Simulation summary

Compound; Symmetry; System; expt.; Method; Remark; Result
Sc2InAlN4; Pmmm; at 20 GPa; -; DFT-PBEsol; without LO-TO splitting; highest optical phonon frequency at Γ 714 cm-1
antifluorite Rb2S; -; -; -; GW (G₀W₀@PBE); -; calculated Eg (direct) 3.843 eV
GeTaCSn; R3m; -; -; optB86b-vdW; doubtful: it includes the strain energy of another functional's geometry; formation energy 0.33 eV atom⁻¹
Ca2CuO2Br2; -; 2D slab, +1.6% equibiaxial in-plane strain; -; PET-OMAD-S (machine-learned potential); -; lowest zone-center optical phonon frequency (negative if imaginary) 52.57 cm-1
Cs2AgCoF6; Fm-3m; -; -; DFT-PBEsol; -; formation energy -2.05 eV atom⁻¹
tetragonal perovskite SrRuO3; I4/mcm; +2.4% biaxial strain parallel to (001); unstrained SrRuO3 (Pnma): volume = 12.08 Å³/atom (diffraction); DFT-PBE; -; V/N 12.8 Å3/atom
Mg2CuCd; Fm-3m; -; -; DFT (LDA); -; lowest zone-center optical phonon frequency (negative if imaginary) 84.72 cm-1
TaSi; P63/mmc; at 1.5 GPa; -; DFT-r2SCAN; without LO-TO splitting; highest optical phonon frequency at Γ 471 cm-1